{"formula": "MeSO3H adsorbed on bare Cu(111)", "case": "coverage 1.14 per nm², intact", "xc": "r²SCAN+rVV10", "shortest O(adsorbate)-Cu(surface) bond length [Å]": 2.13, "largest change in S-O bond length on adsorption [Å]": 0.033, "largest change in O-H bond length on adsorption [Å]": 0.028}
{"formula": "reaction MoCpN* → MoN* + (Cp)* on Mo(110)", "xc": "harmonic transition-state theory on rev-vdW-DF2", "remark": "this method missed its lab check on barriers", "log₁₀ of the forward rate constant k_f (s⁻¹) at 200 °C": 3.9, "log₁₀ of the forward rate constant k_f (s⁻¹) at 300 °C": 5.5, "log₁₀ of the forward rate constant k_f (s⁻¹) at 400 °C": 6.5, "common logarithm of the rate constant of the back reaction in s⁻¹ per site, at 300 °C and unit coverages": 8.0}
{"formula": "Al2CuMg", "sg": "Cmcm", "measured": "a = 4.012, b = 9.265, c = 7.124 Å (diffraction, on the paper's own axes)", "xc": "DFT-PBEsol", "unit-cell parameter a [Å]": 3.9612, "b [Å]": 9.2223, "c-axis lattice parameter [Å]": 7.0821}
{"formula": "low-density a-InGaZnO4 (ρ = 5.53 g/cm³)", "case": "O atom (neighbours Ga at 1.84 Å (which has 5 O), In at 2.10 Å (5 O), In at 2.15 Å (6 O)), defect-free, quenched sample 2, 1 eV broadening, energy scale calibrated to ZnO's measured peak", "xc": "r²SCAN with a full core hole", "remark": "such values missed their lab check; a learned potential made the glass", "energy position of peak 5 of 5 in the O K-edge X-ray absorption near-edge structure [eV]": 547.0}
{"formula": "Al(Me-amd)(C2H5)(a) → Al(C2H5)(a) + Me-amd(a) over RhAl(110) with Al/Rh termination", "case": "Me-amd: N,N'-dimethylacetamidinate", "xc": "rev-vdW-DF2", "stretched Al-N bond length in the TS geometry (bond breaking) [Å]": 2.93, "magnitude of the TS imaginary frequency with the slab atoms held fixed [cm⁻¹]": 47, "Bader charge on the adsorbate in the transition state (net) [e]": 0.17, "zero-point energy correction to the forward activation energy [eV]": -0.01}
{"formula": "single interstitial Ge atom in a-SiO2", "case": "charge +1, Fermi level at mid-gap, mean over cells' lowest sites", "xc": "PBEsol on r²SCAN geometries", "remark": "not checked against measurements; a learned potential made the glass", "solution energy referenced to bulk Ge [eV]": 2.88, "E_sol (ref. free Ge atom) [eV]": -1.27}
{"formula": "gaseous Mo(EtCp)(CO)(NO)", "case": "name: carbonyl(ethylcyclopentadienyl)(nitrosyl)molybdenum", "xc": "binary-encounter-Bethe (BEB) theory on Hartree-Fock orbitals with an ωB97M-V threshold", "remark": "not checked against measurements; its ionization threshold is unsure; Hartree-Fock's electronic state may differ from DFT's", "8 eV total electron ionisation (EI) cross-section [Å²]": 0.218, "10 eV total electron ionisation (EI) cross-section [Å²]": 1.09, "12 eV total electron ionisation (EI) cross-section [Å²]": 2.52, "15 eV total electron ionisation (EI) cross-section [Å²]": 4.70, "20 eV total electron ionisation (EI) cross-section [Å²]": 9.50, "30 eV total electron ionisation (EI) cross-section [Å²]": 17.4}
{"formula": "otherwise clean Si(001)-2×1 with an in-plane strain of +3.0%", "case": "reaction PH2* → PH* + H* (decomposition of an adsorbed fragment; the group's H moves to a surface Si atom that is two bonds from its site, and its P atom bonds to a surface Si atom that is two bonds from its site) at the two atoms of one dimer (Si-PH2 and Si-H), 2.51 nm² cell", "xc": "r²SCAN+rVV10", "remark": "this method missed its lab check on barriers; a bare dimer is flat rather than buckled in some state; a spin crossing wasn't calculated; a structure isn't fully relaxed; its electronic state is in doubt; on this stretched face a flat dimer may be lower", "ΔE‡_rev [eV]": 1.20}
{"formula": "isolated neutral Ar–Ni atom pair", "case": "lowest electronic state found, relative to the separate atoms", "xc": "scalar-relativistic CCSD(T)", "remark": "not checked against measurements; less sure, as one determinant describes the pair poorly", "interatomic potential energy U(r) at r = 1.8 Å [eV]": 1.829, "interatomic potential energy U(r) at r = 2.4 Å [eV]": 0.317, "interatomic potential energy U(r) at r = 2.6 Å [eV]": 0.276}
{"formula": "P63mc 4H-SiC with 1.56% substitution of C by Al (7.6×10²⁰ cm⁻³)", "case": "periodic array of neutral dopants, site beside 4 Si (hexagonal), at the undoped r2SCAN lattice, site symmetry 3m, no spin-orbit coupling", "xc": "DFT-r2SCAN", "remark": "not checked against measurements; another form is close in energy, and other methods may prefer it; one dopant per cell can't show mixed charge states", "number of free carriers per dopant atom in the host bands": 0.00}
{"formula": "TaAl3 (tantalum trialuminide)", "sg": "I4/mmm", "case": "(110)-oriented surface, D022 structure, 16.3 Å slab, relaxed in the 1×1 cell, cut between atomic planes 1.36 Å apart, with Al outermost on one side and Ta and Al on the other, on the side cut with Al outermost, for the Al atom 1.04 Å below the outermost atom", "xc": "DFT-r2SCAN", "out-of-plane displacement Δz from the bulk site (positive outward) [Å]": 0.20, "in-plane displacement from the bulk position [Å]": 0.00, "partial charge from Bader analysis [e]": 0.49, "closest Al-Ta contact [Å]": 2.717}
{"formula": "wurtzite CoO(0001) with 5.7 bridging OH per nm² (a model of cobalt's native oxide)", "case": "full inhibitor layer of pyridine (bound by pyridine → pyridine*), 1.40 nm² cell, 2.8 molecules per nm²", "xc": "HSE06-D3(BJ)//r²SCAN+rVV10", "remark": "r2SCAN+rVV10 missed its lab check on layers' densities and losses; the layer with a gap isn't in its best packing; this layer may not form", "reaction energy for reinstating the most weakly bound molecule in the layer [eV]": -1.76}
{"formula": "surface reaction CoCl2* + Si* → CoCl* + SiCl* on the Si-terminated CoSi2(111) surface", "xc": "optB88-vdW//rev-vdW-DF2", "remark": "the same calculation in rev-vdW-DF2 missed its lab check", "activation energy relative to the separately adsorbed reactants [eV]": 0.41}
{"formula": "the reaction Al(iPr-amd)Cl2* → Al(iPr-amd)Cl* + Cl* on Al/Co-terminated CoAl(110)", "case": "iPr-amd: N,N'-diisopropylacetamidinate", "xc": "harmonic transition-state theory on r²SCAN+rVV10//rev-vdW-DF2", "remark": "the same calculation in rev-vdW-DF2 missed its lab check on barriers; the program warned about an electronic state; the slab's lower magnetic state isn't used", "log₁₀ of the forward rate constant k_f (s⁻¹) at 200 °C": 10.0, "log₁₀ of the forward rate constant k_f (s⁻¹) at 300 °C": 10.5, "log₁₀ of the forward rate constant k_f (s⁻¹) at 400 °C": 10.9, "common logarithm of the rate constant of the back reaction in s⁻¹ per site, at 300 °C and unit coverages": 2.9}
{"formula": "Pd2Al3", "sg": "P-3m1", "case": "D513 structure", "measured": "a = 4.219, c = 5.161 Å (D5_13)", "xc": "DFT-PBEsol", "unit-cell parameter a [Å]": 4.207, "c-axis lattice parameter [Å]": 5.151}
{"formula": "gas-phase dissociative ionization e⁻ + GeMe3(NCO) → GeMe2(NCO) + CH3⁺ + 2 e⁻", "xc": "ωB97M-V//ωB97X-D3(BJ)", "remark": "not checked against measurements", "thermochemical onset at 0 K [eV]": 13.16}
{"formula": "zinc-blende GeSi", "sg": "F-43m", "case": "vacancy on Ge's site, ordered model, charge +2, no free-carrier scattering, 1e20 defects/cm³", "xc": "r²SCAN + T-matrix and Boltzmann transport", "remark": "this method missed its lab check on dopants that give free carriers; the real, disordered material conducts heat much less well; a lower structure may have been missed; this charge state may not be the stable one; rough, as an atom is too loosely held to be harmonic; sensitive to a small gap between the defect's levels", "mean defect-induced phonon scattering rate at 0.5 THz [ns⁻¹]": 0.20, "mean defect-induced phonon scattering rate at 1 THz [ns⁻¹]": 4.1, "mean defect-induced phonon scattering rate at 1.5 THz [ns⁻¹]": 38, "mean defect-induced phonon scattering rate at 2 THz [ns⁻¹]": 350, "mean defect-induced phonon scattering rate at 3 THz [ns⁻¹]": 120, "mean defect-induced phonon scattering rate at 4 THz [ns⁻¹]": 130}
{"formula": "rock-salt indium(II) telluride", "case": "r2SCAN structure", "xc": "LAK", "remark": "without dispersion, so weakly bound layers or chains may lie too far apart", "specific Sharvin conductance, (001) plane [×10¹⁵ S/m²]": 0.552, "specific Sharvin conductance, (110) plane [×10¹⁵ S/m²]": 0.619, "specific Sharvin conductance, (111) plane [×10¹⁵ S/m²]": 0.639}
{"formula": "Al on Ti's site in amorphous Ti42C17N41", "case": "mean over sites", "xc": "DFT-r2SCAN", "remark": "not checked against measurements; a learned potential made the glass", "substitution energy relative to bulk Al and bulk Ti [eV]": 1.64}
{"formula": "an O vacancy near the interface of SiO2 on Si(111)", "case": "1.0 Å into the amorphous SiO2 from interface 2, at a site bonded to 2 Si", "xc": "TASK", "remark": "one site in one model; not converged with the cell's size; the same calculation in HSE06 missed its lab check", "effective U for charge state +1 [eV]": -2.34}
{"formula": "gaseous AsCl2(SH)", "case": "name: dichloro(sulfanyl)arsine", "xc": "ωB97X-D3(BJ)", "zero-point vibrational energy [eV]": 0.340, "lowest harmonic vibrational wavenumber [cm⁻¹]": 122, "harmonic wavenumber of the highest-frequency mode [cm⁻¹]": 2740}
{"formula": "Ni (nickel)", "case": "vanadium on a lattice site", "xc": "RPBE", "remark": "this method missed its lab check", "defect relaxation volume [Å³]": 1.2, "slope of the defect formation energy versus biaxial strain in the (111) plane (tensile positive) [meV/%]": -19, "strain derivative of the defect formation energy under uniaxial tension along [100] [meV/%]": -4}
{"formula": "surface decomposition of CH3NCH2* to CH3NCH* + H* on the Si termination of NiSi2(111)", "xc": "RPBE//rev-vdW-DF2", "activation energy (E_a) relative to the adsorbed reactant state [eV]": 0.88, "apparent activation barrier, referenced to the gas-phase reactant [eV]": 0.29}
{"formula": "Ca-substituted polar orthorhombic Hf0.5Zr0.5O2 with Ca on 3.12% of cation sites and 1.56% of the O sites vacant to compensate it", "case": "(001) film at -3% biaxial strain, one quasi-random Zr16Hf15CaO63 cell, single domain, axis 1 the long one and 3 along the polarization as counted from fluorite", "xc": "r²SCAN+rVV10", "remark": "not checked against measurements", "C44 [GPa]": 93, "C55 [GPa]": 99, "C66 [GPa]": 143}